At the GGA-PBEsol level, Ti3GaC (Pm-3m) shows a mean atomic volume of 14.0 Å³ per atom.

At the rev-vdW-DF2 level, YSn (P21/m) shows a mean atomic volume of 27.2 Å³ per atom.

According to SCAN, vacancy-ordered double perovskite Br6Cs2Zr has a mean atomic volume of 36.1 Å³ per atom.

According to PET-MAD-S 1.6 (machine-learned potential), Pb3SSeTe (Cmcm) has a mean atomic volume of 30.6 Å³ per atom.

At the r²SCAN level, Ga3AsBi2 (Cmc21) shows a mean atomic volume of 28.6 Å³ per atom.

According to rigid-ion Morse (force field), Ca2O5Sc2 (C2/m) has a mean atomic volume of 12.9 Å³ per atom.

At the GGA-PBEsol level, As8CaGa4Sr5 (C2) shows a mean atomic volume of 25.8 Å³ per atom.

At the MEAM (force field) level, AlCo2Ni (P4/mmm) shows a mean atomic volume of 11.7 Å³ per atom.

According to HSE, FeGa12Ru3 (Amm2) (+1.2% biaxial strain parallel to (001)) has a mean atomic volume of 17.3 Å³ per atom.

According to PET-OMat-S (machine-learned potential), PdPt5 (C2/m) has a mean atomic volume of 15.5 Å³ per atom.

According to GGA-PBEsol, Co3Mn2Ni3Pt3W (P-1) has a mean atomic volume of 12.3 Å³ per atom.

According to HSEsol, CrCuTe4 (P2/m) (+1.5% biaxial strain parallel to (100)) has a mean atomic volume of 26.2 Å³ per atom.

According to optB88-vdW, BaNb2O6 (C2/m) (-0.8% uniaxial strain along [001]) has a mean atomic volume of 15.7 Å³ per atom. As measured, unstrained BaNb2O6 (P21/c) has a volume of 13.86 Å³/atom (diffraction).

According to GGA-PBEsol, IrPtRhTi (Pmmm) (uniaxial strain ∥ [100]: +3%) has a mean atomic volume of 14.3 Å³ per atom.

At the PET-MAD-S 1.6 (machine-learned potential) level, FPtSr (R-3m) shows a mean atomic volume of 20.9 Å³ per atom.

According to r²SCAN+rVV10, h-BN (P63/mmc) (+3.6% uniaxial strain along [1-100]) has a mean atomic volume of 9.0 Å³ per atom. Experiment gives unstrained BN (P63/mmc) a volume of 9.04 Å³/atom (diffraction).

According to GGA-PBEsol, CaN2O8Sn (C2/m) has a mean atomic volume of 11.2 Å³ per atom.

According to LDA, Y2Au2Te (P-6m2) has a mean atomic volume of 25.1 Å³ per atom.

According to HSE03, HfZrCr4 (F-43m) has a mean atomic volume of 14.6 Å³ per atom.

According to LDA, Cd3Ge8Mg (R-3m) has a mean atomic volume of 21.2 Å³ per atom.

According to GGA-PBEsol, AlTlSb2 (I-42d) has a mean atomic volume of 32.6 Å³ per atom.

At the GGA-PBEsol level, In2Rh (P4/mmm) shows a mean atomic volume of 20.8 Å³ per atom.

At the r²SCAN level, ClLuO4Sb2 (P4/mmm) (+1.6% biaxial strain parallel to (100)) shows a mean atomic volume of 15.7 Å³ per atom.

At the r²SCAN level, BPt2 (Pnnm) shows a mean atomic volume of 13.1 Å³ per atom.

At the vdW-DF3-opt1 level, Nb3Se (Pm-3n) shows a mean atomic volume of 16.7 Å³ per atom.

According to r²SCAN, AlFO4Sr3 (I4/mcm) has a mean atomic volume of 14.1 Å³ per atom.

At the PET-OMat-S (machine-learned potential) level, CoNi4Pd (Cmmm) (+2.25% biaxial strain parallel to (001)) shows a mean atomic volume of 11.8 Å³ per atom.

According to LDA, MoTaW2 (Immm) has a mean atomic volume of 15.6 Å³ per atom.

At the HSE level, In5NP2As2 (R3m) (at 3 GPa) shows a mean atomic volume of 23.6 Å³ per atom.

According to r²SCAN+SOC, AsGeLa2Pd2 (P-6m2) (under 2 GPa pressure) has a mean atomic volume of 22.3 Å³ per atom.

According to PET-MAD-S 1.6 (machine-learned potential), 8H-SiC (P63mc) has a mean atomic volume of 10.4 Å³ per atom. As measured, it has a volume of 10.34 Å³/atom (8-layer polytype, diffraction).

At the r²SCAN level, AsGa5NP3 (Imm2) shows a mean atomic volume of 18.6 Å³ per atom.